Calculated properties

| crystal | space group | system | theory | remark | result | lab value |
|---|---|---|---|---|---|---|
| YSi2 | No. 191 | germanium-on-silicon substitution (GeSi), 12.5% Ge | GGA-PBEsol | - | density of states within about 0.4 eV of the Fermi energy 0.516 states/eV per atom | - |
| AlIn4P4As | No. 8 | neutral arsenic interstitial (As_i), 30-atom cell, from the pure elements | GGA-PBEsol | - | E_f 2.1 eV | - |
| Zn2KRbF6 | No. 225 | - | PET-MAD-S 1.6 (machine-learned potential) | - | enthalpy of formation -2.9 eV/atom | - |
| epsilon-Sn2Au | - | (100) surface plane, 6.9 Å film | r²SCAN | - | workfunction 4.1 eV | - |
| CsCl-type LaHg | Pm-3m | (110) surface, 8.3 Å film | r²SCAN | - | density of states within about 0.2 eV of the Fermi energy 1.051 states/eV per atom | - |
| rock-salt YN | No. 225 | (001) surface plane, 7.3 Å film | r²SCAN | - | calculated E_g^dir 0.768 eV | bulk YN (Fm-3m): smallest direct gap 1.45 eV (powder, optical absorption edge) |
| WGeSi | No. 107 | indium-on-silicon substitution (InSi), 11.1% In | GGA-PBEsol | - | density of states within about 0.4 eV of the Fermi energy 0.239 states/eV per atom | - |
| CrBr3 | - | nanosheet | GGA-PBE | - | E_vac − E_CBM 4.5 eV | - |
| Ni3CoFe2O8 | No. 166 | - | rSCAN | - | magnetic moment per atom 1.1 μB/atom | - |
| Pd2MoNbSi2 | No. 31 | (100) surface plane, 7.4 Å film | vdW-DF-C09 | - | density of states within about 0.2 eV of the Fermi energy 0.728 states/eV per atom | - |
| GaNaSSe | No. 156 | - | LDA (VWN) | - | calculated bandgap energy 0.9 eV | - |
| SnHg4GeSe8 | No. 5 | - | LDA | - | calculated bandgap energy 0.2 eV | - |
| Mo3CrN4 | P-6m2 | (11-20) surface, 5.6 Å film | LDA | doubtful | density of states within about 0.2 eV of the Fermi energy 0.637 states/eV per atom | - |
| Sc2Ge2S5 | No. 164 | - | LDA | - | electron band mass 0.35 mₑ | - |
| B1 SrTe | - | (110) surface plane, 7.1 Å film | HSE06+D3(BJ) | - | IP 4.3 eV | - |
| Ga6P3SbAs2 | No. 5 | - | GGA-PBE | - | directional harmonic mean hole mass ⟨1/m_h*⟩⁻¹ 0.099 mₑ; Voigt–Reuss–Hill shear modulus 42.72 GPa; E_Hill 105.0 GPa; maximum phonon frequency at Γ (simulation cell) 334.6 cm^-1; alloy formation enthalpy from the P-4m2 parent compounds Ga2PSb and Ga2PAs 4.316 meV atom⁻¹; Voigt-Reuss-Hill Poisson ratio ν_VRH 0.229 | - |